First-principles data

formula, space group, case, theory, remark, calculated band-gap energy [eV], observed
CdZnS₂, "P3m1, no. 156", (0001) plane strained biaxially by +3%, rSCAN, -, 1.79, -
Co₅Pd₂, "C2/m, no. 12", -, DFT (PBEsol), -, 0.00, -
Bi₂Sb₂SeTe₅, "Cm, no. 8", +1.5% [010] uniaxial strain, vdW-DF-C09, doubtful: the gap is so narrow that the bands may be crossed or inverted, 0.10, -
c-BN, -, -, revPBE, -, 4.64, band gap 6.0 eV (cubic)
AuCu₂AsSe₄, "P4̄2m, no. 111", fixed AuCu₂AsS₄ cell, DFT (PBE), -, 0.00, -
ScInN₂, "P4/nmm, no. 129", -, DFT (r2SCAN), -, 0.92, -
Rb4Pd3Ni3S8, C2, "+2% biaxial strain in the (001) plane, other dimensions held", hybrid DFT (HSE06), -, 2.36, -
wurtzite ZnO, P63mc, -0.5% uniaxial strain along [0001], HSE06@PBE, -, 2.46, "unstrained ZnO (P63mc): band gap 3.37 eV (powder, 10 K, photoluminescence)"
Pb₂GaNbO₆, "P4/mmm, no. 123", (100) plane strained biaxially by +0.5%, HSE06@PBE, -, 2.76, -
AlGa₂PAs₂, "Imm2, no. 44", -, DFT (PBEsol), -, 1.28, -
GaAlB₂N₄, "P3m1, no. 156", -, HSE06@PBE, -, 4.23, -
Pt₃NiV₂Si₂, "Pm, no. 6", -, DFT (PBE), -, 0.00, -